## GaHfTaO6 [P42nm], at 7.5 GPa
HSE06@PBE results
computed Eg^dir: 4.385 eV

## willemite-II trisilicon tetranitride [I-43d, no. 220], external pressure of 8 GPa
PBE0@PBE results
computed Eg^dir: 6.534 eV
measured: Si3N4 (cubic spinel, Fd-3m) at ambient pressure: band gap 4.8 eV (powder, soft X-ray absorption and emission spectroscopy)

## O5TaV [P21/m, no. 11], external pressure of 6 GPa
HSE06 results
computed Eg^dir: 3.203 eV

## GaInS6Y2 [P-6m2, no. 187], external pressure of 3 GPa
PBEsol results
computed Eg^dir: 0.480 eV

## AsPSnZn [I212121, no. 24]
HSE06@PBE results
computed Eg^dir: 0.845 eV

## AlGa3InP5 [R3m, no. 160], (0001) in-plane biaxial strain of +2.25%, no out-of-plane cell relaxation
HSE03 results
computed Eg^dir: 1.673 eV

## NaLaHfSnO6 [I-4], +0.8% uniaxial strain along [110]
PBE0@PBE results
computed Eg^dir: 6.910 eV

## enargite-type copper selenophosphate, ε_biax = -0.5% in the (100) plane
r2SCAN results
computed Eg^dir: 0.378 eV
measured: unstrained Cu3PSe4 (Pmn21): band gap 1.35 eV (optical band gap)

## sodium tetrathioarsenate [P-421c, no. 114]
PBE+D3(BJ) results
computed Eg^dir: 1.171 eV

## HfZrS4, sheet, +2.4% uniaxial strain along a shortest lattice vector
PBE results
computed Eg^dir: 1.314 eV

## cadmium metasilicate [R32, no. 155]
PBE results
computed Eg^dir: 2.007 eV
measured: CdSiO3 (P21/c): band gap 5.1 eV (powder, 10 K, synchrotron UV-VUV luminescence excitation edge)

## cadmium diphosphate [C2/m, no. 12], external pressure of 3 GPa
rSCAN results
computed Eg^dir: 4.235 eV

## Ga2GeO7Si [Cm, no. 8]
PBEsol results
computed Eg^dir: 3.132 eV

## W4Se5Te3 [P3m1], +0.75% biaxial strain in the (0001) plane
LDA results
remark: doubtful: the gap is so narrow that the bands may be crossed or inverted
computed Eg^dir: 0.527 eV

## ordered In0.5Ga0.5P [P3m1, no. 156]
HSE06+D3(BJ) results
computed Eg^dir: 1.505 eV
measured: In0.5Ga0.5P (alloy, F-43m): band gap 1.98 eV

## C5Si [P3m1], +0.75% biaxial strain in the (0001) plane
PBE0 results
computed Eg^dir: 5.147 eV

## ZrSnS2Se2 [P3m1]
HSE06@PBE results
computed Eg^dir: 1.553 eV

## magnesia [Fm-3m, no. 225], ε_biax = +1.6% in the (111) plane
GW (G0W0 from PBE) results
computed Eg^dir: 6.469 eV
measured: unstrained MgO (Fm-3m): band gap 7.8 eV

## AlGaO3 [R3, no. 146]
HSE06@PBE results
computed Eg^dir: 5.812 eV
measured: AlGaO3 (alloy, R-3c): band gap 6.45 eV (film, XPS energy-loss onset)

## cubic perovskite CaHfO3 [Pm-3m], at 3 GPa
GW (G0W0 from LDA) results
computed Eg^dir: 6.050 eV

## B3 silver(I) chloride, +2% axial strain in the [110] direction
GW (G0W0 from PBE) results
computed Eg^dir: 2.790 eV
measured: unstrained AgCl (Fm-3m): smallest direct gap 5.15 eV

## SrZrO3 [P4mm], at 5 GPa
LDA results
computed Eg^dir: 3.564 eV

## ClHNa2 [R-3m, no. 166]
HSE06@PBE results
computed Eg^dir: 5.182 eV

## Ge3Si13 [Cm], +1.6% biaxial strain in the (001) plane, other dimensions held
HSE06@PBE results
computed Eg^dir: 1.445 eV